| compound | space group | system | expt. | functional | remark | result |
|---|---|---|---|---|---|---|
| aluminum tetraoxycarbide | Cmc2_1 | N at the O position (site 3 of 3), 1 of 16 replaced | - | DFT-PBEsol | - | M_tot per cell 1 μ_B; maximum atom-resolved spin moment 0.406 μ_B |
| 1T-tantalum disulfide | - | nanosheet, 1 layer thick | - | r2SCAN+D3(BJ) | - | energy of cleavage 0.47 J/m^2 |
| B2NP | P3m1 | (11-20) surface, 4.3 Å film | - | hybrid DFT (HSE06) | - | IP 5.96 eV |
| ferroelectric orthorhombic hafnium oxide | - | (100) slab, film thickness 7.8 Å | - | DFT-PBE | - | IP 7.22 eV |
| In2GaTe2Se | P3m1 | - | - | TPSS | - | mean density of states in a window of roughly ±0.4 eV centred on E_F 0.402 states/eV per atom |
| NbWMoS6 | Cm | sheet, 2 layers | - | PBE+D3(BJ) | - | energy of cleavage 0.62 J/m^2 |
| GaAsP2Se6 | R3 | sheet, 2 layers | - | PBE+rVV10L | - | IP 5.08 eV |
| Ni1 Sn2 Zn1 | P-3m1 | (10-10) slab, film thickness 14.4 Å | - | DFT (LDA) | doubtful: it includes the strain energy of another functional's geometry | surface energy γ 1.03 J/m^2 |
| ordered In0.5Ga0.5S | - | nanosheet | - | HSE06@PBE | doubtful | IP 6.94 eV |
| Bi1 S3 Sb3 Se1 Te2 | - | nanosheet | - | DFT-PBEsol | doubtful | IP 5.79 eV |
| Fe2AlO4 spinel | Fd-3m | Ti substituting for Al, 1 in 4 | - | DFT-PBEsol | - | length of lattice vector a 8.293 Å; mean dopant-site bond length (CN = 4) 1.839 Å; per-atom volume change ΔV/V_0 1.239 % |
| Al1 Cu1 | R-3m | (10-10) slab, film thickness 4.8 Å | - | DFT-PBE | - | mean density of states in a window of roughly ±0.2 eV centred on E_F 0.470 states/eV per atom |
| sinoite (disilicon dinitride oxide) | - | (110) slab, film thickness 18.8 Å | - | DFT-PBEsol | - | E_vac − E_CBM 2.99 eV |
| Bi4P4Te3S3 | P2/m | - | - | DFT-PBEsol | doubtful: the cell and its end members may not have kept one structure | alloy formation enthalpy from the R-3m parent compounds Bi2P2Te3 and Bi2P2S3 4.310 meV per atom |
| ordered Mg0.8Zn0.2O | Immm | - | - | MACE-MPA-0 (machine-learned potential) | - | mean atomic volume 9.7 Å³/atom |
| ordered Zn2Sn0.5Si0.5O4 | F-43m | P at the O position (1-fold site), 1 of 32 replaced | - | DFT (r2SCAN) | - | length of lattice vector a 8.484 Å; mean dopant–nearest-neighbour distance 2.186 Å; per-atom volume change ΔV/V_0 2.627 % |
| La2Zr2O7 | Fd-3m | - | formation enthalpy -4102 kJ/mol (powder, 298 K, high-temperature oxide melt drop solution calorimetry) | MACE-MPA-0 (machine-learned potential) | - | E_f -3.64 eV/atom |
| Ru2Co3AgAl6 | P-3m1 | - | - | PET-OMat-S (machine-learned potential) | - | elastic constant C44 56.64 GPa; VRH Poisson's ratio 0.326 |
| silver oxide | P4_2/nnm | neutral missing O atom, 24-atom supercell at +1.5% (001) epitaxial strain | undoped Ag2O (Pn-3m): band gap 1.2 eV (300 K) | PBE0 | - | calculated max. energy gap near E_F 2.677 eV; calculated HOMO-LUMO gap 2.677 eV |
| Hg1 K2 O2 | I4/mmm | (110) slab, film thickness 8.3 Å | - | BLYP | - | E_vac − E_CBM 1.52 eV |
| ordered Ga1.5Al0.5NP | Cmm2 | - | - | DFT (LDA) | - | calculated band gap E_g 0.00 eV |
| C3 Li1 N3 Na2 O3 | Cm | - | - | DFT-PBE | - | E_f -1.00 eV/atom |
| strontium magnesium fluoride | Cmc2_1 | (010) slab, film thickness 14.7 Å | - | DFT (LDA) | - | E_vac − E_CBM 1.88 eV |
| SnGe3 | Pmn21 | (100) surface, 8.4 Å film, hydrogen-capped | - | DFT-PBE | - | E_vac − E_CBM 3.56 eV |